{"formula": "AlFe", "sg": "P4/mmm", "case": "double counting: fixed, kelvin: 600", "xc": "r²SCAN+DMFT at 600 K with a fixed double counting, paramagnetic", "paramagnetic DMFT band gap [eV]": 0.0, "experiment": "AlFe (Pm-3m): band gap 0 eV (metallic, no gap)"}
{"formula": "GaFe2B2", "sg": "I4_1/amd", "case": "double counting: fixed, kelvin: 600", "xc": "r²SCAN+DMFT at 600 K with a fixed double counting, paramagnetic", "paramagnetic DMFT band gap [eV]": 0.0}
{"formula": "Mo10Ti3KS26", "sg": "P-6", "case": "double counting: fixed, kelvin: 600", "xc": "r²SCAN+DMFT at 600 K with a fixed double counting, paramagnetic", "paramagnetic DMFT band gap [eV]": 0.0, "correlation-induced mass enhancement calculated with DMFT": 1.16}
{"formula": "Ni8Fe7Ge8", "sg": "F-43m", "case": "double counting: fixed, kelvin: 600", "xc": "r²SCAN+DMFT at 600 K with a fixed double counting, paramagnetic", "paramagnetic DMFT band gap [eV]": 0.0, "maximum persistent local moment μ_loc (one Cartesian component, paramagnetic DMFT) [μ_B]": 2.32, "highest DMFT-calculated instantaneous local moment along the quantization axis [μ_B]": 2.64}
{"formula": "Ni2CoH", "sg": "P-3m1", "case": "double counting: fixed, kelvin: 600", "xc": "r²SCAN+DMFT at 600 K with a fixed double counting, paramagnetic", "paramagnetic DMFT band gap [eV]": 0.0}
{"formula": "LaNiO3", "sg": "R-3c", "case": "double counting: following, kelvin: 600", "xc": "r²SCAN+DMFT at 600 K, paramagnetic", "paramagnetic DMFT band gap [eV]": 0.0, "experiment": "LaNiO3 (R-3c): band gap 0 eV (a metal, no gap)"}
{"formula": "IrMnB2", "sg": "Amm2", "case": "double counting: fixed, kelvin: 600", "xc": "r²SCAN+DMFT at 600 K with a fixed double counting, paramagnetic", "paramagnetic DMFT band gap [eV]": 0.0, "highest DMFT-calculated instantaneous local moment along the quantization axis [μ_B]": 2.65}
{"formula": "Co9Y2Si", "sg": "Immm", "case": "double counting: fixed, kelvin: 600", "xc": "r²SCAN+DMFT at 600 K with a fixed double counting, paramagnetic", "paramagnetic DMFT band gap [eV]": 0.0}
{"formula": "Co10GeB3", "sg": "Fm-3m", "case": "double counting: fixed, kelvin: 600", "xc": "r²SCAN+DMFT at 600 K with a fixed double counting, paramagnetic", "paramagnetic DMFT band gap [eV]": 0.0}
{"formula": "Ir3CsO6", "sg": "Cmcm", "case": "double counting: following, kelvin: 600", "xc": "r²SCAN+DMFT at 600 K, paramagnetic", "paramagnetic DMFT band gap [eV]": 0.0, "γ_DMFT per f.u. [mJ/(mol K²)]": 15.7}
{"formula": "L10 PdNi", "sg": "P4/mmm", "case": "double counting: fixed, kelvin: 600", "xc": "r²SCAN+DMFT at 600 K with a fixed double counting, paramagnetic", "paramagnetic DMFT band gap [eV]": 0.0, "maximum persistent local moment μ_loc (one Cartesian component, paramagnetic DMFT) [μ_B]": 0.52}
{"formula": "Pd2Ni7", "sg": "Immm", "case": "double counting: fixed, kelvin: 600", "xc": "r²SCAN+DMFT at 600 K with a fixed double counting, paramagnetic", "paramagnetic DMFT band gap [eV]": 0.0, "maximum persistent local moment μ_loc (one Cartesian component, paramagnetic DMFT) [μ_B]": 0.38, "highest DMFT-calculated instantaneous local moment along the quantization axis [μ_B]": 1.03}
{"formula": "V6Ni16Si7", "sg": "Fm-3m", "case": "double counting: fixed, kelvin: 600", "xc": "r²SCAN+DMFT at 600 K with a fixed double counting, paramagnetic", "paramagnetic DMFT band gap [eV]": 0.0, "correlation-induced mass enhancement calculated with DMFT": 1.49}
{"formula": "CoFe4Sb4", "sg": "I4/m", "case": "double counting: fixed, kelvin: 600", "xc": "r²SCAN+DMFT at 600 K with a fixed double counting, paramagnetic", "paramagnetic DMFT band gap [eV]": 0.0, "maximum persistent local moment μ_loc (one Cartesian component, paramagnetic DMFT) [μ_B]": 1.51}
{"formula": "MnScN", "sg": "P4/nmm", "case": "double counting: fixed, kelvin: 600", "xc": "r²SCAN+DMFT at 600 K with a fixed double counting, paramagnetic", "paramagnetic DMFT band gap [eV]": 0.0, "maximum persistent local moment μ_loc (one Cartesian component, paramagnetic DMFT) [μ_B]": 2.83, "highest DMFT-calculated instantaneous local moment along the quantization axis [μ_B]": 3.21}
{"formula": "Ni6RuZn", "sg": "Fm-3m", "case": "double counting: fixed, kelvin: 600", "xc": "r²SCAN+DMFT at 600 K with a fixed double counting, paramagnetic", "paramagnetic DMFT band gap [eV]": 0.0}
{"formula": "GaCo3Ge2", "sg": "P6/mmm", "case": "double counting: fixed, kelvin: 600", "xc": "r²SCAN+DMFT at 600 K with a fixed double counting, paramagnetic", "paramagnetic DMFT band gap [eV]": 0.0}
{"formula": "V3NiO6", "sg": "R3", "case": "double counting: fixed, kelvin: 1000", "xc": "r²SCAN+DMFT at 1000 K with a fixed double counting, paramagnetic", "paramagnetic DMFT band gap [eV]": 0.0, "maximum persistent local moment μ_loc (one Cartesian component, paramagnetic DMFT) [μ_B]": 1.70, "highest DMFT-calculated instantaneous local moment along the quantization axis [μ_B]": 1.97}
{"formula": "MnSO7Se", "sg": "P-3", "case": "double counting: following, kelvin: 600", "xc": "r²SCAN+DMFT at 600 K, paramagnetic", "paramagnetic DMFT band gap [eV]": 2.8, "maximum persistent local moment μ_loc (one Cartesian component, paramagnetic DMFT) [μ_B]": 2.93, "highest DMFT-calculated instantaneous local moment along the quantization axis [μ_B]": 3.12}
{"formula": "La2TiVO6", "sg": "P21/c", "case": "double counting: fixed, kelvin: 600", "xc": "r²SCAN+DMFT at 600 K with a fixed double counting, paramagnetic", "paramagnetic DMFT band gap [eV]": 0.0, "maximum persistent local moment μ_loc (one Cartesian component, paramagnetic DMFT) [μ_B]": 2.56, "highest DMFT-calculated instantaneous local moment along the quantization axis [μ_B]": 2.73}